DFT results

[PBEsol] Fr2TeCl6 [Fm-3m, no. 225], +2.4% biaxial strain in the (110) plane: cell volume per atom = 33.7 Å³ per atom
[r2SCAN] cesium tin bismuth bromide (CsSnBiBr6) [P312, no. 149]: cell volume per atom = 44.3 Å³ per atom
[TM] magnesium lead chloride (Mg2PbCl6) [P-31m, no. 162]: cell volume per atom = 24.7 Å³ per atom
[r2SCAN+rVV10] titanium selenide (TiSe2) [R-3m, no. 166]: cell volume per atom = 22.4 Å³ per atom [experiment: TiSe2 (P-3m1): volume 21.80 Å³/atom (diffraction)]
[r2SCAN] Nb5Ru intermetallic [P4/mmm, no. 123], +2% biaxial strain in the (001) plane: cell volume per atom = 17.6 Å³ per atom
[MACE-MPA-0 (machine-learned potential)] niobium selenide (Nb2Se3) [P21/m, no. 11], +2.4% biaxial strain in the (100) plane: cell volume per atom = 21.7 Å³ per atom [experiment: unstrained Nb2Se3 (P21/m): volume 20.02 Å³/atom (diffraction)]
[HSE06+D3(BJ)] Pt3TaTeSe7 [Pm, no. 6]: cell volume per atom = 20.7 Å³ per atom
[PET-MAD-S 1.6 (machine-learned potential)] scandium cobalt carbide (ScCo2C) [P6222, no. 180], at 10 GPa: cell volume per atom = 10.7 Å³ per atom
[CHGNet 0.3.0 (machine-learned potential)] CoN [F-43m], -2% biaxial strain in the (110) plane: cell volume per atom = 9.6 Å³ per atom
[HSE06] barium strontium rhodium hydride (BaSrRhH5) [Imm2, no. 44]: cell volume per atom = 15.0 Å³ per atom
[LDA] MnCoNi2 intermetallic [C2/m, no. 12] (remark: doubtful): cell volume per atom = 9.9 Å³ per atom
[r2SCAN] V3PtB4 [Pmmm], +3% biaxial strain in the (001) plane: cell volume per atom = 9.8 Å³ per atom
[PET-MAD-S 1.6+D3(BJ) (machine-learned potential)] TiSn3SSe7 [P3m1, no. 156]: cell volume per atom = 24.7 Å³ per atom
[r2SCAN] Pt2Cu7 intermetallic [P-31m, no. 162]: cell volume per atom = 12.5 Å³ per atom
[PBEsol] cubic PuAl3, +3% biaxial strain in the (001) plane: cell volume per atom = 19.4 Å³ per atom
[PBEsol] ScInGaAlAs4 [Pm], at 1 GPa: cell volume per atom = 25.0 Å³ per atom
[PBEsol] strontium titanium nickel arsenide (SrTiNiAs2) [I-4m2, no. 119]: cell volume per atom = 19.6 Å³ per atom
[HSE06] ordered Mg0.25Hg0.75S [C2/m, no. 12]: cell volume per atom = 21.8 Å³ per atom
[PBEsol] Cu5Al4 intermetallic [I4/mmm, no. 139], -2% uniaxial strain along [100]: cell volume per atom = 12.9 Å³ per atom
[r2SCAN] Zr8In4Zn3Ga intermetallic [I4/mmm, no. 139]: cell volume per atom = 20.1 Å³ per atom
[PBEsol] scotlandite (PbSO3): cell volume per atom = 14.5 Å³ per atom [experiment: volume 14.77 Å³/atom (diffraction)]
[r2SCAN] tantalum niobium nickel silicide (TaNbNi2Si2) [Pmn21, no. 31], at 4 GPa: cell volume per atom = 13.1 Å³ per atom
[MACE-MPA-0 (machine-learned potential)] V2PtAuNi8 intermetallic [P-4m2, no. 115]: cell volume per atom = 12.3 Å³ per atom
[PBEsol] ScTaCoZn intermetallic [P4mm, no. 99]: cell volume per atom = 15.5 Å³ per atom